tetragonal potassium chloroplatinite (space group P4/mmm, no. 123) by HSE → calculated E_g^dir 3.38 eV
orthorhombic caesium tantalate (space group Pbcm, no. 57) by DD-r²SCANH with spin-orbit coupling → calculated energy band gap 7.6 eV
tetragonal strontium disulfide (space group I4/mcm, no. 140) by HSE → calculated energy band gap 2.4 eV [experimental value: SrS2 (C2/c): band gap 2.47 eV (nanostructure, diffuse reflectance)]
monoclinic CsPb4LaF12 (space group C2/m, no. 12), element: F, temperature: 800, vacancies: 0 by PET-MAD corrected by r²SCAN, by classical dynamics → log₁₀ F tracer diffusivity (or upper bound) in the defect-free crystal at 800 K from MD with a DFT-corrected potential -4.91 cm²/s, log F-ion conductivity (or upper bound) of the defect-free crystal at 800 K 0.19 log₁₀ of S/cm, activation energy for F diffusion in the perfect crystal from MD with a DFT-corrected potential 0.27 eV